Simulation summary

DFT-LDA run on ScCdInO4 [R3m, #160] finished: unit-cell edge length a = 3.415 angstrom, c lattice constant = 27.45 angstrom
PBE+D3(BJ) run on elemental selenium [P3_121, #152], substitutional bismuth (BiSe), 1-in-27 replacement finished: unit-cell edge length a = 4.067 angstrom, c lattice constant = 5.152 angstrom, mean dopant–neighbour distance over the 2 closest atoms = 2.750 angstrom, relative change in volume per atom = 0.664 %
DFT (PBE) run on Al3InAs4 [P-43m, #215], substitutional sulfur on the arsenic site (SAs), 1-in-16 replacement finished: unit-cell edge length a = 5.838 angstrom, mean dopant–neighbour distance over the 4 closest atoms = 2.533 angstrom, relative change in volume per atom = -0.042 %
r2SCAN meta-GGA run on Mg3Zn5S8 [Pm] finished: unit-cell edge length a = 6.719 angstrom, unit-cell edge length b = 3.872 angstrom, c lattice constant = 12.70 angstrom
DFT (PBEsol) run on CsCl-type IrGa [Pm-3m] finished: unit-cell edge length a = 3.022 angstrom [lab value: a = 3.004 Å (CsCl type)]
DFT (PBE) run on Sr2ZrTiO6 [I4/m, #87] finished: unit-cell edge length a = 5.683 angstrom, c lattice constant = 8.152 angstrom
DFT (PBEsol) run on MgCdI4, isolated sheet finished: unit-cell edge length a = 4.174 angstrom, unit-cell edge length b = 7.237 angstrom, average nearest-neighbor distance = 2.925 angstrom, thickness between the outermost atoms = 3.395 angstrom, average distance from I to its 3 nearest neighbors = 2.944 angstrom
DFT (PBE) run on AuInSn [I4mm] finished: unit-cell edge length a = 3.366 angstrom, c lattice constant = 12.61 angstrom, calculated density = 10.01 g/cc, average nearest-neighbor distance = 3.031 angstrom, minimum interatomic distance = 3.029 angstrom
DFT (PBE) run on ScZr [P3m1] finished: unit-cell edge length a = 3.269 angstrom, c lattice constant = 25.73 angstrom
r2SCAN meta-GGA run on Si3C2Ge [I-4m2, #119], substitutional phosphorus on the germanium site (PGe), 1-in-5 replacement finished: unit-cell edge length a = 3.305 angstrom, mean dopant–neighbour distance over the 4 closest atoms = 2.234 angstrom, relative change in volume per atom = -0.885 %
DFT (PBE) run on LaRu3Si2 [P6/mmm, #191], substitutional gallium on the silicon site (GaSi), Ga doping level: 16.7% finished: unit-cell edge length a = 5.737 angstrom, c lattice constant = 3.583 angstrom, mean dopant–neighbour distance over the 6 closest atoms = 2.598 angstrom, relative change in volume per atom = 0.913 %
r2SCAN meta-GGA run on Ga2Al2SnO8 [C2/m, #12], substitutional chlorine on the oxygen site (ClO) (site 2 of 4), Cl doping level: 2.5% finished: unit-cell edge length a = 12.03 angstrom, unit-cell edge length b = 3.074 angstrom, c lattice constant = 9.482 angstrom, mean dopant–neighbour distance over the 3 closest atoms = 2.412 angstrom, relative change in volume per atom = 2.898 %
DFT (PBE) run on HgTe [F-43m] finished: unit-cell edge length a = 6.644 angstrom, calculated density = 7.432 g/cc, average nearest-neighbor distance = 2.877 angstrom, minimum interatomic distance = 2.877 angstrom [lab value: a = 6.463 Å (zincblende, 300 K), density = 8.17 g/cm³]
DFT (PBEsol) run on ZnHgSSe [R3m], Ag substituting for Zn, 25% Ag finished: unit-cell edge length a = 4.092 angstrom, c lattice constant = 20.01 angstrom, mean dopant–neighbour distance over the 4 closest atoms = 2.515 angstrom, relative change in volume per atom = 1.269 %
r2SCAN meta-GGA run on GaAl2AsSb2 [Imm2, #44] finished: unit-cell edge length a = 4.255 angstrom, unit-cell edge length b = 12.74 angstrom, c lattice constant = 5.996 angstrom, calculated density = 4.518 g/cc, average nearest-neighbor distance = 2.536 angstrom, minimum interatomic distance = 2.462 angstrom
DFT (PBE) run on WVO4 [Cmmm, #65] finished: unit-cell edge length a = 6.644 angstrom, unit-cell edge length b = 6.853 angstrom, c lattice constant = 2.862 angstrom, calculated density = 7.614 g/cc, average nearest-neighbor distance = 1.966 angstrom, minimum interatomic distance = 1.942 angstrom
DFT (PBEsol) run on GeSi5 [P2/m], N substituting for Ge, 1 in 4 finished: unit-cell edge length a = 6.596 angstrom, unit-cell edge length b = 3.799 angstrom, c lattice constant = 9.262 angstrom, mean dopant–neighbour distance over the 4 closest atoms = 2.047 angstrom, relative change in volume per atom = -5.331 %
DFT (PBEsol) run on niggliite (PtSn) finished: unit-cell edge length a = 4.125 angstrom, c lattice constant = 5.441 angstrom, calculated density = 13.00 g/cc, average nearest-neighbor distance = 2.731 angstrom, minimum interatomic distance = 2.720 angstrom [lab value: a = 4.1, c = 5.42 Å (NiAs type), density = 13.18 g/cm³ (niggliite, nickeline group)]
DFT (PBEsol) run on PbSiS3 [R3c], Bi substituting for Si, 12.5% Bi finished: unit-cell edge length a = 6.657 angstrom, c lattice constant = 20.98 angstrom, mean dopant–neighbour distance over the 3 closest atoms = 2.571 angstrom, relative change in volume per atom = 0.522 %
r2SCAN meta-GGA run on Mg2SSe [P-4m2, #115], substitutional phosphorus on the selenium site (PSe), 1-in-8 replacement finished: unit-cell edge length a = 4.069 angstrom, c lattice constant = 5.866 angstrom, mean dopant–neighbour distance over the 4 closest atoms = 2.527 angstrom, relative change in volume per atom = -0.165 %
DFT (PBE) run on HfZrTi2Si8 [Cm, #8], substitutional antimony on the silicon site (SbSi) (site 5 of 6), 1-in-16 replacement finished: unit-cell edge length a = 7.301 angstrom, unit-cell edge length b = 7.316 angstrom, c lattice constant = 7.407 angstrom, mean dopant–neighbour distance over the 6 closest atoms = 2.702 angstrom, relative change in volume per atom = 3.196 %
r2SCAN meta-GGA run on B3 zinc monoxide, substitutional nitrogen on the oxygen site (NO), N doping level: 3.7% finished: unit-cell edge length a = 4.563 angstrom, mean dopant–neighbour distance over the 4 closest atoms = 1.935 angstrom, relative change in volume per atom = -0.057 %
DFT (PBE) run on trigonal caesium antimony bromide [P-3m1, #164] finished: unit-cell edge length a = 8.151 angstrom, c lattice constant = 9.954 angstrom [lab value: a = 7.93, c = 9.716 Å]
r2SCAN meta-GGA run on cubic elpasolite cesium sodium yttrium fluoride finished: unit-cell edge length a = 9.013 angstrom [lab value: a = 9.056 Å (cubic elpasolite)]
r²SCAN+rVV10 run on TiMo3S8 [P-6m2, #187], substitutional niobium on the molybdenum site (NbMo) (site 2 of 2), Nb doping level: 8.33% finished: unit-cell edge length a = 3.224 angstrom, c lattice constant = 24.48 angstrom, mean dopant–neighbour distance over the 6 closest atoms = 2.442 angstrom, relative change in volume per atom = 0.289 %
DFT (PBE) run on Ga2MoO6 [P4_2/mnm, #136] finished: unit-cell edge length a = 4.643 angstrom, c lattice constant = 8.942 angstrom
DFT (PBE) run on Hf7ZrC8 [C2/m, #12], substitutional nitrogen on the carbon site (NC) (site 3 of 5), N doping level: 12.5% finished: unit-cell edge length a = 10.38 angstrom, unit-cell edge length b = 4.640 angstrom, c lattice constant = 9.287 angstrom, mean dopant–neighbour distance over the 6 closest atoms = 2.327 angstrom, relative change in volume per atom = -0.813 %
r2SCAN meta-GGA run on SnGeO4 [P-42_1m, #113] finished: unit-cell edge length a = 4.588 angstrom, c lattice constant = 6.100 angstrom, calculated density = 6.604 g/cc, average nearest-neighbor distance = 1.923 angstrom, minimum interatomic distance = 1.899 angstrom
DFT (PBE) run on europium monotelluride [I4/mmm, #139], at a (001) biaxial strain of -2% finished: unit-cell edge length a = 4.517 angstrom, c lattice constant = 6.534 angstrom
DFT (PBEsol) run on Cu3CdAl8 [Cmmm, #65] finished: unit-cell edge length a = 8.220 angstrom, unit-cell edge length b = 11.92 angstrom, c lattice constant = 4.089 angstrom
r2SCAN meta-GGA run on Mg14AgSb [P-6m2, #187] finished: unit-cell edge length a = 6.272 angstrom, c lattice constant = 10.22 angstrom
DFT (PBEsol) run on indium mononitride, substitutional sulfur on the nitrogen site (SN), 1-in-18 replacement finished: unit-cell edge length a = 3.564 angstrom, c lattice constant = 5.777 angstrom, mean dopant–neighbour distance over the 4 closest atoms = 2.494 angstrom, relative change in volume per atom = 3.190 %